[MACE-MPA-0 (machine-learned potential)] Fe4CoNi [Amm2], +1.5% shear strain between [010] and [100]: strain energy = 1.072 meV per atom, shear stress τ = 1.949 GPa
[LDA] orthorhombic MgGeN2 [Pna21]: unit cell dimension a = 5.460 Å, b-axis length = 6.565 Å, c-axis length = 5.135 Å, ρ = 4.509 g/cm3, mean nearest-neighbour distance = 1.899 Å, min. N–1NN distance = 1.842 Å [measured: a = 5.494, b = 6.611, c = 5.166 Å (wurtzite-derived orthorhombic, powder, on the paper's own axes), density 4.41 g/cm³ (X-ray density, X-ray powder diffraction)]
[rigid-ion Morse (force field)] MgZnO2 [P3m1], +1.5% biaxial strain in the (0001) plane: atomic volume = 11.9 Å^3/atom
[rVV10] 1T-platinum diselenide [P-3m1], +0.75% shear strain between [1-100] and [0001]: density of states within about 0.2 eV of the Fermi energy = 0.235 states/eV per atom, strain energy = 0.113 meV per atom, shear stress τ = 0.212 GPa
[PBEsol+D3(BJ)] rocksalt silver chloride [Fm-3m], +1% biaxial strain in the (001) plane, other dimensions held: calculated minimum vertical band gap = 3.286 eV [measured: unstrained AgCl (Fm-3m): smallest direct gap 5.1 eV (roughly, at an unstated temperature, from the absorption edge)]
[PBEsol] Zr3CN2 [Immm]: unit cell dimension a = 3.244 Å, b-axis length = 4.581 Å, c-axis length = 9.736 Å, ρ = 7.201 g/cm3, mean nearest-neighbour distance = 2.285 Å, min. N–1NN distance = 2.286 Å
[PBE] A15 V3Sn: density of states within about 0.2 eV of the Fermi energy = 1.477 states/eV per atom
[SCAN] Ga4SbAs3 [P-43m], +1.5% uniaxial strain along [110] (remark: doubtful: the gap is so narrow that the bands may be crossed or inverted): calculated minimum vertical band gap = 0.106 eV [measured: GaAs0.75Sb0.25 (alloy, F-43m): band gap 1.08 eV (film, 300 K, photoemission)]
[PBEsol] MgGeP2 [R-3m]: density of states within about 0.2 eV of the Fermi energy = 0.485 states/eV per atom, mean Fermi speed = 5.808 10⁵ m/s
[r2SCAN+D3(BJ)] W3MoS2Te6 [Pm] (remark: doubtful: the result may have an error that comes from the set-up or the analysis): longest W–neighbour distance in the first coordination sphere = 2.827 Å
[r²SCAN] VOSe [Cmmm]: net magnetic moment μ = 0.35 μ_B/atom
[LDA] Hf2VPtSi4 [Pm], +2% uniaxial strain along [100]: density of states within about 0.2 eV of the Fermi energy = 0.536 states/eV per atom
[r²SCAN] NaMgF3 [Pnma], +3% uniaxial strain along [100]: electron effective mass m* = 0.55 mₑ
[PBEsol] In3GaAl2N6 [P3m1], -2.4% biaxial strain in the (11-20) plane: electron effective mass m* = 0.13 mₑ
[GFN1-xTB (tight binding)] SiGe [P3m1], +2% uniaxial strain along [0001], other dimensions held: strain energy = 3.983 meV per atom, uniaxial stress (tension positive) = 2.710 GPa
[PBE] Ge2Si [C2/m], at 2 GPa (remark: without LO-TO splitting): ω_max(Γ) = 465 cm-1
[mBJ] YSi2TaO8 [I-4m2]: electron effective mass m* = 2.95 mₑ
[PET-OMat-S (machine-learned potential)] MnMoP2 [P-3m1]: atomic volume = 13.6 Å^3/atom
[GW (G0W0@PBE)] Al2PAs [P-4m2], on the lattice of Ga2PAs: calculated E_gap = 1.89 eV
[r2SCAN+D3(BJ)] Al4TeSeS2 [P3m1], +1.5% biaxial strain in the (0001) plane, other dimensions held: strain energy = 4.267 meV per atom, mean in-plane normal stress in the tension-positive convention = 1.835 GPa
[PBEsol] GaAlO3 [R3c]: atomic volume = 9.1 Å^3/atom
[PET-OMat-S (machine-learned potential)] Cs2BaSnI6 [P4/m]: Voigt–Reuss–Hill shear modulus = 4.70 GPa, Young's modulus E in the Hill approximation = 12.54 GPa, C11 = 16.06 GPa, C12 = 11.32 GPa, C13 = 7.05 GPa, C33 = 32.27 GPa
[PBEsol] hcp Ta [P63/mmc]: atomic volume = 18.1 Å^3/atom [measured: Ta (P-421m): volume 18.41 Å³/atom (diffraction)]
[r²SCAN] CaSn3O4, atomically thin sheet, +1% biaxial strain in its plane (remark: doubtful): VBM depth below vacuum = 5.37 eV
[r²SCAN] SrReO3 [P63mc]: calculated E_gap = 0.00 eV
[PBEsol] Rb3TiF6 [I4/mmm]: atomic volume = 20.0 Å^3/atom
[PBEsol] HfPtSi [Pnma]: atomic volume = 15.8 Å^3/atom [measured: volume 15.91 Å³/atom (diffraction)]
[PBE] Pb2SSe [P4/mmm]: ΔHf = -0.55 eV/atom
[r²SCAN] WPtS2Te2 [Cm] (remark: doubtful: it includes the strain energy of another functional's geometry): ΔHf = -0.31 eV/atom
[LDA] Cu2O3 [Pn-3m]: ρ = 6.047 g/cm3, mean nearest-neighbour distance = 1.984 Å, unit cell dimension a = 4.581 Å, Cu-site bond length averaged over the 6 nearest neighbours = 1.984 Å
[CHGNet 0.3.0 (machine-learned potential)] MgCdZn4O6 [Cm]: atomic volume = 13.1 Å^3/atom
[LDA] ScYN2 [P4/mmm]: ΔHf = -2.20 eV/atom